Computed values

We ran DFT (PBE) on Li2CoCl4 (Cmmm) (remark: doubtful) and found that its calculated widest gap near the Fermi level is 0.538 eV and its calculated gap between filled and empty levels is 0.389 eV.
When trigonal Mo₂SSe₃ (P3m1, #156) ((0001) biaxial strain, ε∥ = -1%) is calculated with HSE06@PBE, the calculated widest gap near the Fermi level is 1.179 eV and the calculated gap between filled and empty levels is 1.179 eV.
When trigonal Ga₂In₂Se₃Te (P3m1, #156) is calculated with HSE06@PBE, the calculated widest gap near the Fermi level is 0.749 eV and the calculated gap between filled and empty levels is 0.749 eV.
We ran optB88-vdW on Nb substituting for Zr (site 2 of 2) in orthorhombic Zr₃HfO₈ (Pmm2, #25) (1-in-6 replacement) and found that its calculated widest gap near the Fermi level is 3.391 eV and its calculated gap between filled and empty levels is 0.000 eV.
We ran DFT (PBEsol) on I substituting for Te (site 2 of 2) in trigonal Zn₂STe (P3m1, #156) (1-in-8 replacement) and found that its calculated widest gap near the Fermi level is 0.481 eV and its calculated gap between filled and empty levels is 0.000 eV. Experiment gives undoped ZnS0.5Te0.5 (alloy) a band gap of 2.36 eV.
When a neutral Ga-on-In antisite (site 2 of 4) in In4GaAlP6 (P1) (36-atom cell) is calculated with PBE0@PBE, the calculated widest gap near the Fermi level is 2.610 eV and the calculated gap between filled and empty levels is 2.610 eV.
We ran DFT (PBEsol) on a neutral O vacancy (next to 1 Ge) in Hf2GeSiO8 (I-4) (24-atom cell) and found that its calculated widest gap near the Fermi level is 2.978 eV and its calculated gap between filled and empty levels is 2.978 eV.
When C substituting for N in rhombohedral AlGaN₂ (R3̄m, #166) (dopant: C, 7.14%) is calculated with PBE0 (remark: doubtful: the moment doesn't fit the electron count, so bands are partly filled on this k-mesh), the calculated widest gap near the Fermi level is 2.796 eV, the calculated gap between filled and empty levels is 0.000 eV, the net spin moment of the cell is 0.749 μB and the largest spin moment on one atom is 0.147 μB.
We ran PBE0 on SnGe3SSe3 (Pm) and found that its calculated widest gap near the Fermi level is 2.047 eV and its calculated gap between filled and empty levels is 2.047 eV.
We ran DFT (PBEsol) on a neutral O vacancy (site 2 of 8) in ZrTi3O8 (Cm) (36-atom cell) and found that its calculated widest gap near the Fermi level is 2.123 eV and its calculated gap between filled and empty levels is 0.000 eV.
We ran PBE+D3 on neutral Li at an interstitial site in orthorhombic Sn₂GeSiO₈ (Cmm2, #35) (supercell of 24 atoms) and found that its calculated widest gap near the Fermi level is 1.216 eV and its calculated gap between filled and empty levels is 0.000 eV.
When cubic perovskite BZO is calculated with DFT (PBE), the calculated widest gap near the Fermi level is 3.170 eV and the calculated gap between filled and empty levels is 3.170 eV. In experiments on it, the band gap is 5.3 eV (cubic perovskite).
When a neutral Al vacancy defect (site 1 of 3) in trigonal Al₃InN₄ (P3m1, #156) (supercell of 32 atoms) is calculated with revPBE+D3(BJ) (remark: doubtful: the moment doesn't fit the electron count, so bands are partly filled on this k-mesh), the calculated widest gap near the Fermi level is 0.947 eV and the calculated gap between filled and empty levels is 0.000 eV.
We ran vdW-DF-C09 on a neutral S vacancy (3-fold site) in Sb2S3 (R-3m) (35-atom cell) and found that its calculated widest gap near the Fermi level is 0.325 eV and its calculated gap between filled and empty levels is 0.325 eV. In the lab, undoped Sb2S3 (orthorhombic, Pnma) shows a band gap of 1.7 eV (300 K).
When Sb substituting for Si (site 1 of 4) in monoclinic SnSi₄Ge₅ (Cm, #8) (1-in-12 replacement) is calculated with GFN1-xTB (tight binding), the calculated widest gap near the Fermi level is 0.354 eV and the calculated gap between filled and empty levels is 0.000 eV.
We ran vdW-DF-cx on a neutral O self-interstitial in monoclinic scandia (supercell of 30 atoms) and found that its calculated widest gap near the Fermi level is 3.536 eV and its calculated gap between filled and empty levels is 3.536 eV. In the lab, undoped Sc2O3 (Ia-3) shows a band gap of 6.3 eV.
We ran rSCAN on N substituting for P (site 3 of 3) in monoclinic In₄P₃As (Pm, #6) (1-in-12 replacement) and found that its calculated widest gap near the Fermi level is 0.217 eV and its calculated gap between filled and empty levels is 0.217 eV.
When a neutral O vacancy defect (site 2 of 3) in orthorhombic Ge₃SiO₈ (Immm, #71) (supercell of 36 atoms) is calculated with PBE0@PBE, the calculated widest gap near the Fermi level is 4.523 eV and the calculated gap between filled and empty levels is 4.523 eV.
When trigonal AlGa₃N₄ (P3m1, #156) is calculated with r2SCAN meta-GGA, the calculated widest gap near the Fermi level is 2.726 eV and the calculated gap between filled and empty levels is 2.726 eV. As measured, Al0.25Ga0.75N (alloy) has an optical gap of 4.2 eV (film, nanostructure, 10 K, approximate absorption edge, waveguide layer in GaN quantum dot heterostructure, photoluminescence excitation).
We ran DFT-LDA on Al substituting for Mg in trigonal ZnMgO₂ (P3m1, #156) (-1.5% (0001) epitaxial strain, dopant fraction 1/9) and found that its calculated widest gap near the Fermi level is 1.754 eV and its calculated gap between filled and empty levels is 0.000 eV. Experimentally, Mg0.5Zn0.5O (alloy) has a band gap of 4.5 eV (film).
When monoclinic SnSi₅Ge₆ (Cm, #8) is calculated with HSEsol, the calculated widest gap near the Fermi level is 0.998 eV and the calculated gap between filled and empty levels is 0.998 eV.
When trigonal Mo₂S₂SeTe (P3m1, #156) is calculated with r²SCAN+rVV10, the calculated widest gap near the Fermi level is 0.420 eV and the calculated gap between filled and empty levels is 0.420 eV.
We ran r²SCAN+D3(BJ) on Rb2Al2As2O7 (Imm2) and found that its calculated widest gap near the Fermi level is 3.978 eV and its calculated gap between filled and empty levels is 3.978 eV.
When a neutral Te vacancy defect in rhombohedral Cu₃TeS₃Cl (R3m, #160) (supercell of 32 atoms) is calculated with DFT (PBEsol), the calculated widest gap near the Fermi level is 0.521 eV and the calculated gap between filled and empty levels is 0.000 eV.
When Hg substituting for Al in orthorhombic AlSr₃As₃ (Cmce, #64) (1-in-4 replacement) is calculated with r2SCAN meta-GGA, the calculated widest gap near the Fermi level is 1.062 eV and the calculated gap between filled and empty levels is 0.000 eV.
We ran HSE06@PBE on In substituting for Sn in tetragonal tin(II) fluoride (SnF₂) (P4₁2₁2, #92) (1-in-8 replacement) and found that its calculated widest gap near the Fermi level is 1.565 eV, its calculated gap between filled and empty levels is 1.327 eV, its net spin moment of the cell is 1 μB and its largest spin moment on one atom is 0.290 μB.
We ran r2SCAN meta-GGA on F substituting for O in alpha-PbO2-type stannic oxide (dopant: F, 3.12%) and found that its calculated widest gap near the Fermi level is 1.798 eV and its calculated gap between filled and empty levels is 0.000 eV. In the lab, SnO2 (Pbcn) shows a band gap of 3.74 eV (film, optical transmission).
We ran r2SCAN meta-GGA on a neutral O interstitial in ScCu2InO4 (P2/m) (32-atom cell) and found that its calculated widest gap near the Fermi level is 0.706 eV and its calculated gap between filled and empty levels is 0.706 eV.
We ran PBE+D3 on monoclinic MgSnO₂ (P2₁/m, #11) and found that its calculated widest gap near the Fermi level is 1.745 eV and its calculated gap between filled and empty levels is 1.745 eV.
We ran B3LYP on trigonal GeSi₅ (P3m1, #156) and found that its calculated widest gap near the Fermi level is 1.859 eV and its calculated gap between filled and empty levels is 1.859 eV.
We ran HSE06 hybrid DFT on neutral H at an interstitial site in orthorhombic ZnPt₃O₆ (Cmmm, #65) (supercell of 30 atoms) and found that its calculated widest gap near the Fermi level is 1.865 eV and its calculated gap between filled and empty levels is 0.000 eV.
We ran PBE0 on Si substituting for P in yavapaiite-type SnBaP₂O₈ (dopant: Si, 25%) and found that its calculated widest gap near the Fermi level is 4.086 eV, its calculated gap between filled and empty levels is 2.353 eV, its net spin moment of the cell is 1 μB and its largest spin moment on one atom is 0.665 μB. When undoped SnBaP2O8 (C2/m) is measured, the optical gap is 3.65 eV (UV absorption edge, UV-Vis absorption).